Simulation summary

Formula; Space group; System; Functional; Result; measured
tetragonal Al2AsSb; P-4m2; uniaxial strain ∥ [100]: -2%; r²SCAN; calculated E_gap 0.9 eV; -
beta-Bi2Pd; -; -; optB88-vdW; average volume per atom 27 Å³/atom; volume = 24.46 Å³/atom (diffraction)